Simulation summary

* orthorhombic RuCo5 [#38], +1.5% equibiaxial strain in (100): PBE density of states within about 0.2 eV of the Fermi level 1.105 states/eV per atom, spin polarisation near the Fermi level -16.18 %, largest spin moment on one atom 1.688 μB
* rhombohedral ordered NaTa0.5Nb0.5O3 [#146]: PW91 energy of formation -2.7 eV/atom
* hexagonal close-packed palladium: GFN1-xTB (tight binding) (remark: without LO-TO splitting) top optical phonon 184 cm-1
* cubic cadmium telluride: PBE+D3(BJ) volume 35 Å³/atom; vs measured: volume = 34.01 Å³/atom (diffraction)
* rhombohedral ordered ZnSn0.5Ge0.5O3 [#146], +1.5% equibiaxial strain in (0001): r2SCAN mean electron mass 0.22 m_e
* orthorhombic Ti2N2O [#36], -3% [100] uniaxial strain: PBE calculated band gap 2.1 eV
* tetragonal TiTa2Nb2Ru5 [#123], +3% equibiaxial strain in (001): LDA calculated band gap 0.0 eV
* reidite (ZrSiO4) [I41/a], -2% biaxial strain in the (100) plane: PET-OMAD-S (machine-learned potential) energy relative to the unstrained cell 9.820 meV/atom, mean in-plane stress, positive in tension -8.287 GPa
* orthorhombic TaTi3O8 [#21]: PBE largest spin moment on one atom 0.127 μB
* dolomite-type BaB2TiO6, +1% [0001] uniaxial strain: rev-vdW-DF2 calculated smallest direct gap 2.675 eV
* In2Sc3N5 [C2/m]: PBEsol volume 12 Å³/atom
* rhombohedral ordered Sc0.5In0.5N [#166]: GW (G0W0 from PBE) calculated band gap 2.7 eV
* AsScSeTe2 [R3m]: PET-OMAD-S+D3(BJ) (machine-learned potential) (remark: without LO-TO splitting) top optical phonon 266 cm-1
* orthorhombic IrCo5 [#38]: SevenNet-l3i5 (machine-learned potential) lowest optical phonon at the zone centre (negative if imaginary) 54.87 cm⁻¹
* trigonal ordered GaTe0.25Se0.25S0.5 [#156], +1.6% equibiaxial strain in (0001): LDA calculated band gap 0.2 eV
* CoPt2Si6 [Immm]: PET-OMat-S (machine-learned potential) energy of formation -0.5 eV/atom
* cubic ytterbium titanate [#227], +1.5% equibiaxial strain in (001): PBEsol (remark: without LO-TO splitting) top optical phonon 780 cm-1
* TaP [P-6m2], -1.5% biaxial strain in the (11-20) plane: PBE density of states within about 0.2 eV of the Fermi level 0.153 states/eV per atom, mean Fermi velocity 4.227 10⁵ m/s, energy relative to the unstrained cell 9.030 meV/atom, mean in-plane stress, positive in tension -5.943 GPa
* rhombohedral ordered In0.6Al0.4N [#160]: HSE06 calculated band gap 1.4 eV; vs measured: In0.6Al0.4N (alloy, P63mc): optical gap = 2.3 eV (film, 298 K, apparent gap, high residual carrier concentration, optical transmittance)
* monoclinic ordered TiSi0.5Ge0.5 [#10]: PET-OMat-S (machine-learned potential) energy of formation -0.5 eV/atom
* tetragonal SrCd2Ag [#123], with the lattice vectors of SrIn2Ag: PBEsol (remark: without LO-TO splitting) top optical phonon 110 cm-1
* hexagonal ordered Ba0.5Sr0.5Hg5 [#191]: LDA density of states within about 0.4 eV of the Fermi level 0.423 states/eV per atom
* Al3PAs2 [I-4m2]: PET-OMat-S (machine-learned potential) volume 23 Å³/atom
* 1T-tin diselenide [#164], -1% equibiaxial strain in (0001): PBEsol+D3(BJ) (remark: without LO-TO splitting) top optical phonon 250 cm-1